Simulation summary

1. Ga2AlNP2, film, in (010) orientation,, ≈7-Å-thick layer with the outermost P substituted by Sb, indices in the ordered crystal's lattice basis: HSE06@PBE calculated minimum direct energy gap 2.169 eV
2. galena (PbS) (Fm-3m), neutral Pb vacancy, 32-atom cell, S-rich: DFT-PBEsol (remark: doubtful: it includes the strain energy of another functional's geometry) E_f 1.6 eV
3. lead(II) selenide, two-dimensional structure: DFT-PBEsol electron affinity 3.3 eV
4. ordered Mg0.125Zn0.875O (Pm), substitutional Cu impurity at the Zn site (site 7 of 7), 7.14% Cu doping: DFT-PBE net μ_spin per cell 1 μB, highest spin moment of any atom 0.571 μB
5. ordered ZnSe0.25S0.25Te0.5 (P-42m): DFT-PBEsol density 5.377 g/cm³, mean NN distance 2.443 angstrom, average bond length from Se to its 4 closest atoms 2.475 angstrom, average bond length from S to its 4 closest atoms 2.377 angstrom
6. Ta4MnS8 (P63/mmc), neutral Ta-site vacancy (site 2 of 2), 26 atoms per supercell: DFT-PBE mean outward NN displacement Δr around the defect 0.077 angstrom, maximum displacement of a host atom from its unrelaxed position 0.191 angstrom
7. Bi2Se2Te, neutral Se-on-Te antisite in a sheet, 35-atom cell: DFT-PBE electron affinity 5.0 eV
8. ordered Sn0.5Ge0.5BrI (P2/m), two-dimensional structure, 3-layer: rVV10 electron affinity 4.5 eV
9. ScAl2P3 (P-6m2): DFT-PBEsol electronic density of states near the Fermi level (within about 0.2 eV) 0.198 states/eV per atom
10. CaCd2P2 (P-3m1), substitutional As impurity at the P site, 1 in every 12 substituted: revTPSS calculated largest energy gap near the Fermi level 0.880 eV, calculated gap between the highest occupied and lowest unoccupied levels 0.880 eV [experimental value: undoped CaCd2P2 (P-3m1): band gap 1.58 eV (powder, photoluminescence)]
11. TaNbAsP (Pc), (010) surface, 14.5 Å film: DFT-r2SCAN valence band maximum below the vacuum level 4.0 eV
12. TiO2(B) (C2/m), (110) surface, 7.1 Å film: DFT-PBEsol mean NN distance 1.817 angstrom, slab thickness d between the centres of the outermost atoms 6.283 angstrom, shortest interatomic distance 1.752 angstrom
13. BaSrSi4 (I-4m2), neutral Sr vacancy, 30-atom cell: DFT-PBE electronic density of states near the Fermi level (within about 0.4 eV) 0.373 states/eV per atom
14. MoVS2Se2 (P-6m2), neutral vanadium-site vacancy, 24 atoms per supercell: revPBE electronic density of states near the Fermi level (within about 0.4 eV) 0.258 states/eV per atom, net μ_spin per cell 0.031 μB, highest spin moment of any atom 0.012 μB
15. rock-salt NaF (Fm-3m), (001) surface, 9.3 Å film: HSE06@PBE calculated minimum direct energy gap 7.727 eV [experimental value: bulk NaF (Fm-3m): band gap 11.5 eV (approximate value)]
16. InGa2Se2S (Cm), two-dimensional structure, layer count 1: r2SCAN+rVV10 electron affinity 3.9 eV
17. zirconium dichloride, two-dimensional structure: HSE06@PBE valence band maximum below the vacuum level 4.0 eV
18. ZrNCl (R-3m), sheet, 2 layers: DFT-r2SCAN electron affinity 4.7 eV
19. HfZrO4 (P21/m): DFT-PBE unit cell dimension a 6.379 angstrom, lattice constant b 3.613 angstrom, c 6.383 angstrom, density 8.075 g/cm³, mean NN distance 2.075 angstrom, lattice parameter β (conventional cell) 111.1 degrees
20. CdTiCl6 (C2): DFT (LDA) (remark: doubtful: it includes the strain energy of another functional's geometry) E_form -1.5 eV atom⁻¹
21. Li2AuP (P63/mmc), substitutional Zn impurity at the Li site, 1 in every 16 substituted: DFT-PBE ΔE_sub 1.8 eV
22. TiSnS2Se2 (P3m1): PBE0 calculated largest energy gap near the Fermi level 1.603 eV, calculated gap between the highest occupied and lowest unoccupied levels 1.603 eV
23. normal spinel magnesium orthostannate (Fd-3m), neutral H interstitial, 28 atoms per supercell: DFT-PBEsol calculated largest energy gap near the Fermi level 1.876 eV, calculated gap between the highest occupied and lowest unoccupied levels 0.000 eV
24. Hf2ZrTiO8 (P2/m): DFT-PBEsol volume 12 Å^3/atom
25. rock salt titanium monocarbide (Fm-3m): LDA (VWN) electronic density of states near the Fermi level (within about 0.2 eV) 0.155 states/eV per atom, mean magnitude of the group velocity on the Fermi surface 5.506 10⁵ m/s
26. ordered SrBr0.5ClI0.5 (P-6m2): HSE06@PBE calculated Eg 3.9 eV
27. Th8Cd3Cu (P422): SevenNet-0 (machine-learned potential) volume 29 Å^3/atom
28. zinc metagermanate (C2/m): DFT-PBEsol static εr 13
29. magnesium metagermanate (C2/m): DFT-PBEsol electron effective mass m* 0.31 m0
30. ordered Hf0.5Zr0.5PCl (Pm), two-dimensional structure, 2-layer: DFT-PBE (remark: doubtful) electron affinity 5.5 eV
31. Ca3AsBr3 (Pm-3m): DFT-r2SCAN polycrystalline P-wave velocity 4.561 km/s, polycrystalline transverse sound velocity 2.713 km/s, θD from elastic constants 288.5 K
32. YSc2N3 (Immm), (0 1 0)-oriented surface, 4.7-Å-thick slab: revPBE electron affinity 2.1 eV